Calculated properties

r2SCAN+U run on KNiPO4 in Pna21 finished: cell volume per atom = 14 Å^3/atom [experimental value: volume = 14.12 Å³/atom (diffraction)]